With PBE, we obtain for rock-salt LuTe (space group No. 225) a near-Fermi-level density of states (DOS, window half-width ≈ 0.2 eV) of 0.588 states/eV per atom and a mean Fermi speed of 7.733 10⁵ m/s.

With MACE-MPA-0 (machine-learned potential), we obtain for Cs2Mn3N2Se (space group P6/mmm) (remark: not the ground state) an average volume per atom of 29.6 Å³ per atom.

With PBE+D3(BJ), we obtain for trigonal Sn3S5Se (space group No. 156) (-1.5% biaxial strain in the (0001) plane) a conduction-band effective mass of 0.36 m₀.

Calculations on MgZnO2 (space group P3m1) with r2SCAN yield an average volume per atom of 11.8 Å³ per atom.

With MACE-MPA-0 (machine-learned potential), we obtain for hexagonal CoRu (space group No. 194) a stiffness matrix element C44 of 113.1 GPa, a Voigt-Reuss-Hill Poisson ratio ν_VRH of 0.282, a longitudinal wave speed cL in a polycrystal of 6.292 km s⁻¹, a transverse elastic wave velocity in the polycrystal of 3.469 km s⁻¹ and a Debye temperature derived from elastic moduli of 495.7 K.

Calculations on orthorhombic ZrTa3Si4 (space group No. 25) with PET-OMAD-S (machine-learned potential) yield a modulus of rigidity (Hill average) of 67.13 GPa and a Young's modulus (Voigt–Reuss–Hill average) of 177.2 GPa.

Calculations on tetragonal Si2GeC (space group No. 115) with PET-OMat-S (machine-learned potential) yield an average volume per atom of 15.3 Å³ per atom.

Calculations on orthorhombic Ta2TiVC4 (space group No. 47) (-0.8% biaxial strain in the (010) plane) with PET-OMat-S (machine-learned potential) yield an average volume per atom of 10.4 Å³ per atom.

With PBE, we obtain for B11 TiCu (-0.5% biaxial strain in the (100) plane) (remark: doubtful: it includes the strain energy of another functional's geometry) a strain energy of 2.375 meV/atom.

With PBE, we obtain for hexagonal Li2Ga (space group No. 189) a density of states at the Fermi level of 0.279 states/eV per atom.

Calculations on cubic ZrCoP (space group No. 216) with PBE yield a reciprocal of the direction-averaged inverse hole effective mass of 1.251 m₀, a modulus of rigidity (Hill average) of 81.69 GPa, a Young's modulus (Voigt–Reuss–Hill average) of 210.7 GPa, a stiffness matrix element C11 of 289.4 GPa and a stiffness matrix element C12 of 106.1 GPa.

With PBEsol, we obtain for hexagonal ScTaSbP (space group No. 187) (+2.4% uniaxial strain along [1-100]) a unit cell dimension a of 3.721 Å, a c-axis length of 13.15 Å, a crystal density of 8.111 g cm⁻³, an average distance from each atom to its closest neighbor of 2.596 Å, a min. Ta–1NN distance of 2.479 Å and a maximum first-shell bond length around tantalum of 2.496 Å.

With AM05, we obtain for a sheet of NbWS4 (+1.2% biaxial strain in its plane) a WF of 5.99 eV.

With LAK, we obtain for B2 HfRu a near-Fermi-level density of states (DOS, window half-width ≈ 0.2 eV) of 0.147 states/eV per atom.

With LAK, we obtain for rhombohedral HfZrS4 (space group No. 166) (remark: doubtful: the gap is so narrow that the bands may be crossed or inverted) a calculated smallest valence-to-conduction band gap at the same k-point of 0.376 eV.

In the lab, Mn2Au (I4/mmm) shows a volume of 15.76 Å³/atom (diffraction). With PBEsol, we obtain for tetragonal Mn2Au (space group No. 139) (remark: not the ground state) an average volume per atom of 14.5 Å³ per atom.

With LDA, we obtain for monoclinic PdAg2Cu3Sn2 (space group No. 6) (-2.4% uniaxial strain along [100], other dimensions held) (remark: doubtful) a strain energy of 5.058 meV/atom.

With PBE, we obtain for rhombohedral Al5P4As (space group No. 160) (on the lattice of Ga5P4As) a static dielectric constant of 10.6.

With PBEsol, we obtain for a free-standing 2D crystal of MoTe2 an E_vac − E_VBM of 4.93 eV.

Calculations on trigonal AgBaGaF6 (space group No. 149) with PBEsol (remark: doubtful: it includes the strain energy of another functional's geometry) yield a formation enthalpy of -2.67 eV atom⁻¹.

Calculations on Cd3InAlO6 (space group R3m) (on the lattice of Zn3InAlO6) with revPBE yield a reciprocal of the direction-averaged inverse hole effective mass of 1.242 m₀.

In experiments on unstrained WO3 (P21/c), the density is 7.16 g/cm³ (crystalline, approximate). Calculations on cubic WO3 (space group No. 221) (-3% uniaxial strain along [001]) with PBEsol yield a crystal density of 7.156 g cm⁻³, an average distance from each atom to its closest neighbor of 1.877 Å, a min. W–1NN distance of 1.847 Å, a maximum first-shell bond length around tungsten of 1.908 Å and a mean transverse strain ε_trans of 0.211 %.

With PBE, we obtain for tetragonal ScAlN2 (space group No. 123) a calculated smallest valence-to-conduction band gap at the same k-point of 0.725 eV.

Calculations on monoclinic PdCo2NiO4 (space group No. 10) (-1.5% biaxial strain in the (100) plane) with PBE yield a strain energy of 5.703 meV/atom and a ⟨σ∥⟩ (tension positive) of -5.877 GPa.

Calculations on monoclinic Pt4Pd (space group No. 12) with PBEsol yield a near-Fermi-level density of states (DOS, window half-width ≈ 0.2 eV) of 1.818 states/eV per atom.

Calculations on monoclinic Pb2ZrSnO6 (space group No. 8) with PBEsol yield a min. O–1NN distance of 2.015 Å and a maximum first-shell bond length around oxygen of 2.159 Å.

With PBE+D3(BJ), we obtain for trigonal MoReSn2S8 (space group No. 156) (-3% biaxial strain in the (0001) plane) a lattice strain perpendicular to the (0001) planes of 0.954 %.

Calculations on orthorhombic NaSrTa2O6 (space group No. 65) (+1% biaxial strain in the (001) plane) with LDA yield a near-Fermi-level density of states (DOS, window half-width ≈ 0.2 eV) of 0.168 states/eV per atom, a strain energy of 1.905 meV/atom and a ⟨σ∥⟩ (tension positive) of 2.891 GPa.

With BLYP, we obtain for trigonal CoAg2Al3 (space group No. 156) (spins alternating (10-10) planes) a calculated band gap of 0.00 eV.

With PBE, we obtain for orthorhombic SnCd2F6 (space group No. 65) a reciprocal of the direction-averaged inverse hole effective mass of 3.074 m₀, a relative energy E_rel (reference: I4/mmm ordering) of -2.010 meV/atom, a modulus of rigidity (Hill average) of 20.07 GPa, a Young's modulus (Voigt–Reuss–Hill average) of 55.79 GPa, a Voigt-Reuss-Hill Poisson ratio ν_VRH of 0.390 and a longitudinal wave speed cL in a polycrystal of 4.429 km s⁻¹.

Calculations on trigonal Al3P2As (space group No. 156) with GFN1-xTB (tight binding) (remark: without LO-TO splitting) yield a highest optical phonon frequency at Γ of 414 cm-1.

With PBEsol, we obtain for tetragonal La2RuAlO6 (space group No. 87) (+1.5% biaxial strain in the (001) plane) a magnetization M of 0.10 μ_B/atom.